DFT results

We ran r2SCAN meta-GGA on a (101) slab of La₄Bi₂O₉ (space group P1, #1) and found that its surface energy is 0.5 J/m².

When orthorhombic indium monosulfide is calculated with HSE06 hybrid DFT, the calculated band gap is 1.9 eV. When InS (Pnnm) is measured, the band gap is 2.11 eV (orthorhombic, single crystal, 10 K, optical absorption).